Simulation summary

| compound | space group | method | result | experiment |
|---|---|---|---|---|
| 2H-aluminum nitride | - | PET-OMAD-S (machine-learned potential) | elastic constant C44 104.1 GPa; Poisson's ratio (Hill average) 0.248; Vickers hardness (empirical estimate) 17.68 GPa; longitudinal speed of sound in a polycrystal 10.36 km/s; transverse speed of sound in a polycrystal 6.000 km/s; elastic Debye temperature 906.4 K | C44 = 118 GPa (hexagonal, single crystal, 298 K), Poisson's ratio = 0.26, Vickers hardness = 1200 kgf/mm² (hexagonal), longitudinal speed of sound = 10.72 km/s (ceramic, hot pressed, 1% porosity), transverse speed of sound = 6.396 km/s (single crystal, average of measured single-crystal elastic constants), Debye temperature = 962 K (wurtzite, for T < 300 K) |
| ZrLiAg | P4/nmm | MACE-MPA-0 (machine-learned potential) | elastic constant C44 28.76 GPa; Poisson's ratio (Hill average) 0.308; longitudinal speed of sound in a polycrystal 3.536 km/s; transverse speed of sound in a polycrystal 1.864 km/s; elastic Debye temperature 233.2 K | - |
| V2WMo2 | R-3m | SevenNet-l3i5 (machine-learned potential) | elastic constant C44 45.16 GPa; Poisson's ratio (Hill average) 0.417; longitudinal speed of sound in a polycrystal 5.434 km/s; transverse speed of sound in a polycrystal 2.049 km/s; elastic Debye temperature 281.7 K | - |
| CaTl₂O₂ | R3̄m | PET-OMAD-S+D3(BJ) (machine-learned potential) | elastic constant C44 19.55 GPa; Poisson's ratio (Hill average) 0.294 | - |